DFT results

We ran PBE+U on RbFeSi3O8 (C2) and found that its atomic volume is 16 Å3/atom.
When HfTe2 (P-3m1) is calculated with rev-vdW-DF2, the lowest optical phonon frequency at Γ (imaginary shown as negative) is 90.89 cm⁻¹.
When KLaSn2O6 (P4/mmm) is calculated with PBE, the conduction-band effective mass is 0.19 mₑ.
As measured, unstrained NaFeO2 (Pna21) has a volume of 13.60 Å³/atom (diffraction). When NaFeO2 (C2/m) (+0.5% biaxial strain parallel to (100)) is calculated with PBE, the atomic volume is 11 Å3/atom.
We ran PET-OMAD-S (machine-learned potential) on TaNbSb2 (P1) (P1 order with 56% unlike pairs) and found that its energy relative to the Imm2 ordering is 0.797 meV atom⁻¹.
We ran PET-OMat-S (machine-learned potential) on Ga5Sb4As (R3m) and found that its G_Hill is 29.54 GPa, its Hill-averaged Young's modulus is 73.09 GPa, its C11 is 90.49 GPa, its C12 is 27.15 GPa, its C13 is 20.78 GPa and its C33 is 98.65 GPa.
We ran rSCAN on GeTiO4 (Cmmm) and found that its calculated minimum direct band gap is 1.612 eV.
We ran PET-OMat-S (machine-learned potential) on Pb2SnS2Te (Immm) and found that its formation energy is -0.4 eV atom⁻¹.
When hcp Cd is calculated with PBEsol, the mean density of states in a window of roughly ±0.2 eV centred on EF is 0.220 states/eV per atom and the mean carrier speed at the Fermi energy is 14.22 10⁵ m/s.
We ran LDA on Ni2SiO4 (Fd-3m) (spins ferromagnetic) and found that its total magnetic moment per atom is 0.6 μ_B/atom.
We ran MACE-MPA-0 (machine-learned potential) on Mg2Zn3O5 (Imm2) (remark: without LO-TO splitting) and found that its maximum zone-center phonon frequency (no LO-TO splitting) is 550 cm⁻¹.
We ran TPSS on SnGeSi2O8 (Imm2) (at p = 10 GPa) and found that its atomic volume is 9 Å3/atom.
We ran r2SCAN on Ni2SeS (P-6m2) and found that its atomic volume is 14 Å3/atom.
We ran PBE on Sr2HfRuO6 (P4/mcc) (-1.2% biaxial strain in the (001) plane) (remark: doubtful) and found that its mean density of states in a window of roughly ±0.4 eV centred on EF is 0.271 states/eV per atom, its DOS spin polarization near EF is -52.77 %, its maximum atom-resolved spin moment is 1.395 μ_B and its E(ε) − E(0) is 4.147 meV atom⁻¹.
We ran PBE on Na6AsPO8 (P23) (at 2.5 GPa) and found that its conduction-band effective mass is 0.47 mₑ.
We ran PW91 on CaTiCd4Sb4 (P2/m) and found that its total magnetic moment per atom is 0.2 μ_B/atom.